Computed values

Calculations on Cs$_{2}$NiTeO$_{6}$ [P$\bar{3}$m1, #164] (at 4 GPa) with HSE06 yield a length of lattice vector a of 6.212 Å, a unit cell dimension c of 5.007 Å, a mass density of 5.439 g/cm^3, an average nearest-neighbor distance ⟨d$_{NN}$⟩ of 2.136 Å, a shortest Ni–neighbor distance in the first coordination shell of 1.884 Å and a longest Ni–neighbour distance in the first coordination sphere of 1.884 Å.
Calculations on C$_{10}$H$_{8}$I$_{2}$F$_{2}$N$_{2}$Pt [P$\bar{1}$, #2] (at 0.5 GPa) with r2SCAN+D3(BJ) yield a length of lattice vector a of 6.693 Å, a unit cell dimension b of 7.564 Å, a unit cell dimension c of 7.994 Å, a mass density of 3.325 g/cm^3, an average nearest-neighbor distance ⟨d$_{NN}$⟩ of 1.304 Å and a first-shell ⟨d⟩ at the I site of 2.616 Å.
Calculations on C$_{6}$H$_{2}$Ga$_{2}$Cl$_{2}$O$_{4}$ [P$\bar{1}$, #2] (+1.6% uniaxial strain along [100]) with HSE06+D3 yield a length of lattice vector a of 4.833 Å, a unit cell dimension b of 6.120 Å, a unit cell dimension c of 7.623 Å, a mass density of 2.705 g/cm^3, an average nearest-neighbor distance ⟨d$_{NN}$⟩ of 1.437 Å and a shortest Cl–neighbor distance in the first coordination shell of 2.123 Å.
Calculations on C5H16N2O10P2 [P-1] with rVV10 yield a length of lattice vector a of 6.829 Å, a unit cell dimension b of 9.534 Å, a unit cell dimension c of 10.51 Å, a mass density of 1.782 g/cm^3, an average nearest-neighbor distance ⟨d$_{NN}$⟩ of 1.144 Å and a shortest O–neighbor distance in the first coordination shell of 0.981 Å.
With PBEsol, we obtain for FeRhPd [P4/nmm, #129] a length of lattice vector a of 2.683 Å, a unit cell dimension c of 11.04 Å, a mass density of 11.09 g/cm^3 and an average nearest-neighbor distance ⟨d$_{NN}$⟩ of 2.589 Å.
With HSE06, we obtain for GaBN$_{2}$ [P$\bar{4}$m2, #115] (+2% uniaxial strain along [110]) a length of lattice vector a of 2.835 Å, a unit cell dimension c of 4.191 Å, a mass density of 5.354 g/cm^3, an average nearest-neighbor distance ⟨d$_{NN}$⟩ of 1.709 Å, a shortest N–neighbor distance in the first coordination shell of 1.647 Å and a longest N–neighbour distance in the first coordination sphere of 1.647 Å.
Calculations on SrScAg$_{2}$Ga$_{2}$ [P$\bar{3}$m1, #164] with r2SCAN yield a length of lattice vector a of 4.543 Å, a unit cell dimension c of 7.437 Å, a mass density of 6.093 g/cm^3, an average nearest-neighbor distance ⟨d$_{NN}$⟩ of 2.826 Å, a shortest Sr–neighbor distance in the first coordination shell of 3.486 Å and a longest Sr–neighbour distance in the first coordination sphere of 3.718 Å.
Calculations on CrLaO₄ [I4₁/a, no. 88] (without spin polarization) with r2SCAN yield a length of lattice vector a of 5.186 Å, a unit cell dimension c of 11.93 Å, a mass density of 5.279 g/cm^3 and an average nearest-neighbor distance ⟨d$_{NN}$⟩ of 1.844 Å.
Calculations on CrIBr2 [C2] (spins ferromagnetic) with r2SCAN+rVV10 yield a length of lattice vector a of 6.571 Å, a unit cell dimension b of 11.19 Å, a unit cell dimension c of 6.726 Å, a mass density of 4.738 g/cm^3, an average nearest-neighbor distance ⟨d$_{NN}$⟩ of 2.561 Å and an angle β between the conventional lattice vectors a and c of 106.2 °.
With r2SCAN+D3(BJ), we obtain for Sb3Se4 [R-3m] a length of lattice vector a of 4.197 Å, a unit cell dimension c of 37.11 Å, a mass density of 5.995 g/cm^3, an average nearest-neighbor distance ⟨d$_{NN}$⟩ of 2.838 Å, a shortest Sb–neighbor distance in the first coordination shell of 2.789 Å and a longest Sb–neighbour distance in the first coordination sphere of 3.057 Å.
Calculations on CSe2 [P42/mnm] (at 3 GPa) with r2SCAN+rVV10 yield a length of lattice vector a of 5.031 Å, a unit cell dimension c of 5.644 Å, a mass density of 3.952 g/cm^3 and an average nearest-neighbor distance ⟨d$_{NN}$⟩ of 1.685 Å.
Calculations on Sc6CoNi [Pmmm] with PBEsol yield a length of lattice vector a of 3.148 Å, a unit cell dimension b of 6.318 Å, a unit cell dimension c of 7.823 Å, a mass density of 4.134 g/cm^3, an average nearest-neighbor distance ⟨d$_{NN}$⟩ of 2.790 Å and a shortest Sc–neighbor distance in the first coordination shell of 2.667 Å.
With rev-vdW-DF2, we obtain for AsS [C2/c, #15] (at 1.5 GPa) a length of lattice vector a of 9.791 Å, a unit cell dimension b of 8.533 Å, a unit cell dimension c of 9.007 Å, a mass density of 3.891 g/cm^3, an average nearest-neighbor distance ⟨d$_{NN}$⟩ of 2.276 Å and a shortest As–neighbor distance in the first coordination shell of 2.272 Å. When AsS (α, P21/c) at ambient pressure is measured, the density is 3.506 g/cm³ (292 K). When AsS (C2/c) is measured, a = 9.956, b = 9.308, c = 8.869 Å (single crystal, 298 K, single-crystal X-ray diffraction, on the paper's own axes).
With HSE06, we obtain for In$_{5}$AlP$_{4}$As$_{2}$ [P3m1, #156] a length of lattice vector a of 4.169 Å, a unit cell dimension c of 20.46 Å, a mass density of 4.718 g/cm^3, an average nearest-neighbor distance ⟨d$_{NN}$⟩ of 2.526 Å, a shortest In–neighbor distance in the first coordination shell of 2.549 Å and a longest In–neighbour distance in the first coordination sphere of 2.632 Å.
With HSE06, we obtain for Al$_{3}$B$_{3}$N$_{3}$SbP$_{2}$ [P31m, #157] a length of lattice vector a of 5.583 Å, a unit cell dimension c of 5.445 Å, a mass density of 3.830 g/cm^3, an average nearest-neighbor distance ⟨d$_{NN}$⟩ of 1.794 Å, a shortest B–neighbor distance in the first coordination shell of 1.597 Å and a longest B–neighbour distance in the first coordination sphere of 1.597 Å.
Calculations on Mn$_{5}$Si$_{3}$ [P6$_{3}$/mcm, #193] (+1% biaxial strain in the (0001) plane) with r2SCAN yield a length of lattice vector a of 6.744 Å, a unit cell dimension c of 4.503 Å, a mass density of 6.720 g/cm^3, an average nearest-neighbor distance ⟨d$_{NN}$⟩ of 2.298 Å, a shortest Mn–neighbor distance in the first coordination shell of 2.252 Å and a longest Mn–neighbour distance in the first coordination sphere of 2.853 Å. In the lab, unstrained Mn5Si3 (Mn5Si3 type, P63/mcm) shows a = 6.91, c = 4.814 Å. In the lab, unstrained Mn5Si3 (P63/mcm) shows a density of 6.02 g/cm³ (X-ray).